formula; space group; system; measured; theory; remark; average volume per atom [Å³ per atom]
Ni2CuSn; P3m1; -; Ni2CuSn (Fm-3m): volume 13.05 Å³/atom (diffraction); r²SCAN; -; 13.0
stishovite (SiO₂); P4₂/mnm, #136; -; volume 7.76 Å³/atom (diffraction); MACE-MPA-0 (machine-learned potential); -; 8.1
Ta₃SbO₁₀; Pm, #6; -1.6% strain applied along the [100] axis; -; MACE-MPA-0 (machine-learned potential); -; 16.9
ScInAl₂N₄; I4̄, #82; -1.2% strain applied along the [001] axis; -; PET-OMAD-S (machine-learned potential); -; 12.4
ScY; R3̄m, #166; -; -; GGA-PBE; -; 28.3
GeSnS₄; I4̄, #82; -; -; MACE-MPA-0 (machine-learned potential); -; 27.3
MgSiSb2; P3m1; -; -; GGA-PBEsol; -; 30.4
Ni₉Al₃C; P4/mmm, #123; ε_biax = +2.4% in the (001) plane; -; PET-OMat-S (machine-learned potential); -; 11.2
Mn₂PdZn; P4/mmm, #123; -; -; PET-OMat-S (machine-learned potential); not the ground state; 14.7
Pb₃Si₃Sb₈; Pm, #6; -; -; GGA-PBE; -; 33.5
Au2In2Bi; P3m1; -; -; GGA-PBEsol; -; 24.3
Hf₂ZrNbO₈; P4̄m2, #115; -; -; GGA-PBE; -; 11.2
β-Si₃N₄; -; ε_biax = +2.4% in the (0001) plane; unstrained Si3N4 (P63/m): volume 10.40 Å³/atom (295 K, diffraction); MACE-MPA-0+D3(BJ) (machine-learned potential); -; 10.8
Sc₂InN₃; C2/m, #12; -; -; PET-OMat-S (machine-learned potential); -; 12.0
Al₃B₅N₈; Pmm2, #25; -; -; rev-vdW-DF2; -; 10.3
GaAlN2; P3m1; -; -; PET-OMat-S (machine-learned potential); -; 11.2